Computed values

r²SCAN run on Ag2W2O7 (silver ditungstate) (P-1) finished: average volume per atom = 13.7 Å3/atom; vs expt.: volume = 13.88 Å³/atom (diffraction)
r2SCAN+rVV10 run on Bi6GeSe10 (R-3m) finished: average volume per atom = 28.2 Å3/atom
r²SCAN run on WSiO5 (C2/c) finished: average volume per atom = 12.6 Å3/atom
r2SCAN+rVV10 run on SnHPO3 (tin(II) phosphite) (Cc) finished: average volume per atom = 14.0 Å3/atom; vs expt.: volume = 14.62 Å³/atom (295 K, diffraction)
r²SCAN run on AlCuSTe (Cc) finished: average volume per atom = 22.5 Å3/atom
r²SCAN run on Ag3Sn2Ge3P6 (I-43m) finished: average volume per atom = 20.9 Å3/atom; vs expt.: volume = 20.26 Å³/atom (diffraction)
r2SCAN+U run on CuNiF4 (P21/c) finished: average volume per atom = 11.2 Å3/atom
r²SCAN run on V2C (P-3m1) finished: average volume per atom = 10.8 Å3/atom; vs expt.: V2C (Pbcn): volume = 10.99 Å³/atom (diffraction)
r2SCAN+rVV10 run on BaSb2Sr2 (P-3m1) finished: average volume per atom = 42.0 Å3/atom
r2SCAN+U run on 2H-silver ferrite finished: average volume per atom = 12.5 Å3/atom; vs expt.: AgFeO2 (R-3m): volume = 12.39 Å³/atom (diffraction)
r²SCAN run on Ag2CdO4Si (I-4) finished: average volume per atom = 13.3 Å3/atom
r²SCAN run on Nb3O24P6Sn (R3) finished: average volume per atom = 14.3 Å3/atom
r²SCAN run on EuO2Rb (R-3m) finished: average volume per atom = 18.0 Å3/atom; vs expt.: volume = 17.98 Å³/atom (diffraction)
r²SCAN run on Bi3InO7 (C222_1) finished: average volume per atom = 14.5 Å3/atom
r2SCAN+rVV10 run on ClCuH3O3Zn (P2_1/m) finished: average volume per atom = 10.9 Å3/atom
r²SCAN run on BiMoO8Sc2 (Cmmm) finished: average volume per atom = 12.4 Å3/atom